Calculated properties

crystal & symmetry & case & theory & remark & volume [Å³/atom] & measured \\
\hline
NbTi$_3$Si$_2$Ge$_2$ & Pmmm & - & MACE-MPA-0 (machine-learned potential) & - & 15.8 & - \\
Pd$_4$Se & P$\bar{4}$2$_1$c & biaxial ε$_∥$ = -1%, (001) plane & r2SCAN+SOC & - & 15.7 & - \\
pyrite-type SiO$_2$ & - & under 6 GPa & vdW-DF3-opt1 & - & 7.3 & SiO2 (P3221) at ambient pressure: volume 12.57 Å³/atom (diffraction) \\
In2NAs & P3m1 & -3% biaxial strain in the (10-10) plane & DFT (LDA) & - & 20.3 & - \\
VAl & P2$_1$/m & - & DFT-PBEsol & - & 13.9 & - \\
Mo$_3$In & P4/mmm & - & DFT-PBEsol & - & 16.6 & - \\
Sr$_6$Ir$_3$Zn$_2$Cd & Cm & - & DFT-PBEsol & - & 32.5 & - \\
Sr$_2$NbO$_4$ & I4/mmm & - & MACE-MPA-0 (machine-learned potential) & - & 15.0 & - \\
BaHg2 & Imma & - & DFT-HSE06 & - & 32.0 & - \\
In$_6$Al$_2$O & Fm$\bar{3}$m & - & DFT-PBEsol & - & 22.2 & - \\
PdCl$_3$F & Cm & - & DFT-r2SCAN & - & 20.3 & - \\
LaAg$_2$Al$_2$ & I4/mmm & - & rev-vdW-DF2 & - & 21.7 & - \\
Al2Ni3As & R-3m & - & optB88-vdW & - & 13.1 & - \\
Ra$_3$SrS$_4$ & Cmmm & - & PET-MAD-S 1.6 (machine-learned potential) & - & 33.7 & - \\
half-Heusler ZrRhBi & - & - & MS0 & - & 21.6 & - \\
GeSi$_3$C$_3$Sn & Cm & biaxial ε$_∥$ = -0.5%, (010) plane & DFT-PBEsol & - & 13.7 & - \\
TiMo$_3$Ga$_2$C$_2$ & P3m1 & - & DFT-r2SCAN & - & 13.2 & - \\
TaGaAl$_2$ & I4/mmm & - & optB88-vdW & - & 16.1 & - \\
SrPbS$_2$ & P4/mmm & - & DFT-PBEsol & - & 26.2 & - \\
PuCl$_3$ & P6$_3$/m & biaxial ε$_∥$ = +1.5%, (0001) plane & DFT-PBEsol & - & 24.3 & unstrained PuCl3 (P63/m): volume 24.99 Å³/atom (diffraction) \\
CdRhF6 & R-3 & - & HISS & - & 14.9 & - \\
CoMoN$_2$ & P6$_3$mc & - & DFT-PBEsol & - & 9.6 & - \\
Cd5SSe4 & R3m & - & PET-OMAD-S (machine-learned potential) & - & 27.4 & - \\
Mo$_2$PtAg & Pmm2 & - & SevenNet-0 (machine-learned potential) & - & 15.8 & - \\
W$_2$IrNi & Pmmm & - & MACE-MPA-0 (machine-learned potential) & - & 14.3 & - \\
SnMgSe$_2$ & P6$_3$mc & - & r2SCAN+rVV10 & - & 28.1 & - \\
Y$_2$IrCuC & P4/mmm & - & r2SCAN+SOC & - & 18.8 & - \\
In$_2$Ga$_4$AlP$_7$ & Imm2 & ε_[100] = +1%, uniaxial & DFT-PBEsol & - & 21.7 & - \\
B2 NiMn & Pm$\bar{3}$m & - & HSE12 & - & 13.0 & volume 13.23 Å³/atom (diffraction) \\
ZrGeSb & P4/nmm & - & DFT-PBEsol & - & 20.6 & - \\
ScNbO$_4$ & C2/m & - & SevenNet-l3i5 (machine-learned potential) & - & 14.2 & - \\
SbGa3NAs3 & Pm & - & MACE-MPA-0 (machine-learned potential) & doubtful: it relaxed to a cell whose proportions differ from the given one's by over 8% & 22.1 & - \\